Bi2Sb4Se6Te3 in C2/m, 2D form, 2 layers thick by r²SCAN -> ionization potential 5.48 eV
beta-Si3N4 by LDA (remark: doubtful: it includes the strain energy of another functional's geometry) -> formation energy -1.48 eV/atom [expt.: formation enthalpy = -828 kJ/mol, or -1.226 eV/atom (powder, 298.15 K, fluorine combustion calorimetry)]
WSiC2 in P3m1, neutral carbon vacancy defect (Vac_C) (next to 4 W), pure-element reservoirs, 32-atom supercell by GGA-PBEsol -> formation energy 0.04 eV
SnSSe in P-3m1 by HSE06@PBE -> calculated band gap 1.32 eV [expt.: SnSSe (alloy, P-3m1): band gap = 1.59 eV (nanostructure, diffuse reflectance)]
Mg3Cu5 in Amm2 by GGA-PBEsol (remark: doubtful: the k-mesh, or the interpolation on it, may be too coarse) -> density of states within about 0.2 eV of the Fermi level 0.302 states/eV per atom
CuPt-ordered Ga2AsSb in R3m, sulfur-for-arsenic substitution (S_As), 1 out of 7 by PBE+D3 (remark: doubtful: it includes the strain energy of another functional's geometry) -> substitution energy 0.06 eV
SnSiO4 in C2 by HSE -> calculated band gap 4.19 eV
TiZrH2 in Pmmm, neutral zirconium vacancy defect (Vac_Zr), pure-element reservoirs, 32-atom supercell by MACE-MPA-0 (machine-learned potential) -> formation energy 2.07 eV
fcc Cu by PET-MAD-S 1.6 (machine-learned potential) -> volume 11.5 Å³/atom [expt.: volume = 11.50 Å³/atom (diffraction)]
Pt3Fe3Sb2As in P-6 by MACE-MPA-0 (machine-learned potential) (remark: doubtful: it relaxed to a cell whose proportions differ from the given one's by over 8%) -> volume 16.7 Å³/atom
Sn2TiSe6 in P-3m1, indium-for-tin substitution (In_Sn), 1 out of 8 by PBE+D3(BJ) -> largest spin moment on one atom 0.074 μB
Si3Ge2C3 in Cmm2 by SCAN (remark: doubtful: so small a gap may close between the k-points) -> calculated band gap 0.06 eV
(010) WTi surface in Cmmm, slab thickness = 13.7 Å by GGA-PBE -> surface energy 2.43 J/m2
Zn3CdS3Se in Cm, neutral zinc-on-cadmium antisite (Zn_Cd), +1.6% biaxial strain in the (001) plane of the ordered structure, 32-atom supercell by GGA-PBE -> mean outward shift of the defect site's first shell of neighbours -0.137 Å, largest shift of a host atom 0.164 Å
Zn5S3Te2 in C2, neutral Te vacancy, 40-atom cell by GGA-PBEsol -> mean outward shift of the defect site's first shell of neighbours -0.170 Å, largest shift of a host atom 0.901 Å
Pt in Fm-3m, (111) surface, 9.2 Å film by PW91 (remark: doubtful: it includes the strain energy of another functional's geometry) -> surface energy 1.42 J/m2 [expt.: Pt (Fm-3m): mean surface energy = 2.28 J/m² (polycrystal)]
BiKF6 in Ia-3, neutral potassium vacancy defect (Vac_K), supercell of 32 atoms by PBE+D3(BJ) -> net spin moment of the cell 1 μB, largest spin moment on one atom 0.070 μB
(110) chalcopyrite GaAgS2 surface in I-42d, slab thickness = 6.0 Å by LDA (remark: doubtful: it includes the strain energy of another functional's geometry) -> surface energy 0.57 J/m2
W3TaSe8 in P-6m2, phosphorus-for-selenium substitution (P_Se) (site 2 of 4), dopant: P, 12.5% by rev-vdW-DF2 (remark: doubtful) -> density of states within about 0.4 eV of the Fermi level 0.381 states/eV per atom
GeSiP2 in Cm, sheet, 1 layer by PET-OMat-S+D3(BJ) (machine-learned potential) -> formation energy 0.00 eV/atom
Co2PtNi2 in R3m, (11-20) surface, 5.1 Å film by GGA-PBE -> calculated band gap 0.00 eV
HfZrS4 in P2/m by PBE+D3(BJ) -> formation energy -1.68 eV/atom
(010) TiO2 surface in Pnma, slab thickness = 9.4 Å by HSE -> electron affinity 3.98 eV [expt.: TiO2 (rutile, P42/mnm): electron affinity = 4 eV (single crystal, derived from Au barrier height, assuming effective mass 9 m0, Au Schottky barrier)]
(10-11) Ag4Te3 surface in R-3m, slab thickness = 3.6 Å by GGA-PBEsol -> mean distance to the nearest neighbour 2.629 Å, distance between the film's outermost nuclei 3.506 Å, shortest distance between two atoms 2.604 Å
Pd3Ca2Ge in R-3m, zirconium-for-calcium substitution (Zr_Ca), dopant: Zr, 12.5% by vdW-DF-C09 -> density of states within about 0.4 eV of the Fermi level 0.474 states/eV per atom
SiGe in Cm, antimony-for-germanium substitution (Sb_Ge) (site 2 of 7), 1 out of 21 by PW91 (remark: doubtful: it includes the strain energy of another functional's geometry) -> substitution energy 1.03 eV
La8O4Se3S5 in P1 by MACE-MPA-0 (machine-learned potential) -> transverse speed of sound in a polycrystal 2.332 km/s, elastic Debye temperature 271.2 K
W2GaCuO8 in P2, nitrogen-for-oxygen substitution (N_O) (site 3 of 4), dopant: N, 12.5% by PW91 -> net spin moment of the cell 1 μB, largest spin moment on one atom 0.551 μB
PdFe in R-3m by GGA-PBEsol -> magnetic moment 1.59 μB/atom [expt.: Fe0.5Pd0.5 (alloy, Fm-3m): saturation moment per atom = 1.604 μB]
chalcopyrite AlAgTe2 by PET-MAD-S 1.6+D3(BJ) (machine-learned potential) -> formation energy -0.41 eV/atom
Pt2TiS2Se4 in Cm, 2D form, 2 layers thick by PET-MAD-S 1.6+D3(BJ) (machine-learned potential) -> cleavage energy 0.47 J/m2
PbCdNi2 in P-6m2 by PET-OMat-S (machine-learned potential) -> bulk modulus 93 GPa